When tetragonal YOCl ((110) plane strained biaxially by +1.5%) is calculated with PET-OMat-S+D3(BJ) (machine-learned potential), the elastic strain energy is 3.845 meV/atom and the average in-plane normal stress (+ tensile, − compressive) is 2.377 GPa.
We ran PBE on Cd3 S1 Se1 Te1 in P3m1 (remark: doubtful) and found that its elastic modulus C44 is 12.27 GPa, its Poisson's ratio (Hill) is 0.362, its longitudinal sound velocity v_l (polycrystalline) is 3.393 km/s, its S-wave velocity of the polycrystalline material is 1.579 km/s and its Θ_D (elastic) is 169.4 K.
In the lab, TiSi2 (Cmcm) shows a density of 3.9 g/cm³ (C49). In the lab, TiSi2 (Cmcm) shows a = 3.55, b = 13.49, c = 3.55 Å (film, X-ray diffraction, on the paper's own axes). We ran LDA on C49 TiSi2 in Cmcm and found that its unit cell dimension a is 3.493 Å, its b-axis lattice constant is 13.29 Å, its unit-cell edge length c is 3.537 Å, its density ρ is 4.210 g/cm^3, its average nearest-neighbour interatomic distance is 2.471 Å and its shortest center-to-vertex distance in the Si coordination polyhedron is 2.378 Å.
In experiments on Sn (phase not stated), the density is 7.3 g/cm³ (293 K, higher of two allotrope values). When Sn in Pm-3m is calculated with PBEsol, the density ρ is 7.058 g/cm^3, the average nearest-neighbour interatomic distance is 3.034 Å, the unit cell dimension a is 3.034 Å and the average distance from the Sn site to its 6 nearest neighbors is 3.034 Å.